Simulation summary

Calculations on rhombohedral BaCoS2O8 (#148) with r2SCAN yield a volume per atom of 12.6 Å3/atom.
When Ba2BiSbO6 (C2/m) is measured, the volume is 15.54 Å³/atom (diffraction). Calculations on monoclinic Ba2BiSbO6 with SevenNet-l3i5 (machine-learned potential) yield a volume per atom of 16.2 Å3/atom.
Calculations on PtAuAg2 (R-3m) (+2.4% uniaxial strain along [0001]) with PET-MAD-S 1.6 (machine-learned potential) yield a volume per atom of 17.0 Å3/atom.
Calculations on monoclinic As2TeSeBr2 (#6) with r²SCAN+D3(BJ) yield a volume per atom of 28.0 Å3/atom.
Calculations on tetragonal FePd5 intermetallic (#123) with EAM (force field) yield a volume per atom of 14.2 Å3/atom.
With PET-OMAD-S (machine-learned potential), we obtain for Hg5SSeTe3 (R3m) (+1.6% biaxial strain in the (0001) plane) a volume per atom of 32.1 Å3/atom.
In experiments on unstrained C10H4N2S2 (P-1), the volume is 12.78 Å³/atom (173 K, diffraction). With rVV10, we obtain for triclinic C10H4N2S2 (#2) (ε_biax = +0.5% in the (010) plane) a volume per atom of 12.4 Å3/atom.
Calculations on hexagonal ZnPd3 intermetallic (#194) with HSE06 yield a volume per atom of 14.7 Å3/atom.
Calculations on orthorhombic IrNiCuAl intermetallic (#47) with optPBE-vdW yield a volume per atom of 12.9 Å3/atom.
Calculations on ZrTiSe3Te (Cm) with rev-vdW-DF2 yield a volume per atom of 24.7 Å3/atom.
Calculations on ZrTiNi2Ge4 (P4mm) with r2SCAN yield a volume per atom of 15.3 Å3/atom.
Calculations on CuAg3 (Pm-3m) with PET-OMat-S (machine-learned potential) yield a volume per atom of 16.4 Å3/atom.
Calculations on orthorhombic Zr3PbC (zirconium lead carbide) (#63) (ε_biax = +0.8% in the (010) plane) with PBEsol yield a volume per atom of 19.1 Å3/atom.
With HSE06, we obtain for orthorhombic Au6CdBi intermetallic (#25) a volume per atom of 19.3 Å3/atom.
Calculations on tetragonal HfMn2AsP (#107) with MACE-MPA-0 (machine-learned potential) (remark: doubtful: it relaxed to a cell whose proportions differ from the given one's by over 8%) yield a volume per atom of 14.2 Å3/atom.
With HSE06, we obtain for monoclinic K2SrCd2Te4 (potassium strontium cadmium telluride) (#12) a volume per atom of 37.2 Å3/atom.